At the r2SCAN+U level, Al₃TiO₆ in P1, #1 shows a volume of 9.1 Å³/atom.
At the HSE06+D3 level, BN in P6₃/mmc, #194 shows a volume of 9.5 Å³/atom. When it is measured, the volume is 9.04 Å³/atom (diffraction).
At the r2SCAN meta-GGA level, ScHfCuAl₃ in R3m, #160 shows a volume of 16.7 Å³/atom.
At the r2SCAN meta-GGA level, Mg₃MoO₆ in R3̄, #148 shows a volume of 10.8 Å³/atom.
At the optB86b-vdW level, Dy₁₅Mg₂I₁₆Cl₃₁ in P1, #1 shows a volume of 33.6 Å³/atom.
According to r2SCAN+U, Ti₃O₄ in C2/m, #12 has a volume of 10.9 Å³/atom.
At the r2SCAN+rVV10 level, Cs₂SrB₃CN₂ in C2, #5 shows a volume of 27.3 Å³/atom.
At the r2SCAN+rVV10 level, Cu₃SCl in P3m1, #156 (no spin) shows a volume of 23.9 Å³/atom.
According to r2SCAN meta-GGA, TcCu₄₈Ge₇ in Pmm2, #25 has a volume of 12.0 Å³/atom.
According to r2SCAN+rVV10, InSb2Se3S3 in Cm has a volume of 24.8 Å³/atom.
At the r2SCAN+U level, KBa23Co7O36(NO4) in C2 shows a volume of 17.1 Å³/atom.
At the r2SCAN meta-GGA level, PbO₂ in P3̄m1, #164 shows a volume of 15.2 Å³/atom. In experiments on PbO2 (P42/mnm), the volume is 13.88 Å³/atom (diffraction).